SrHfO3 in R-3 was studied in r2SCAN, where its calculated smallest direct band-gap energy Eg,dir equals 5.27 eV and its calculated Eg (with SOC) equals 5.21 eV. Experiment gives SrHfO3 (Pnma) a band gap of 6.1 eV (film, spectroscopic ellipsometry). Experiment gives SrHfO3 (cubic perovskite, Pm-3m) a band gap of 6.1 eV.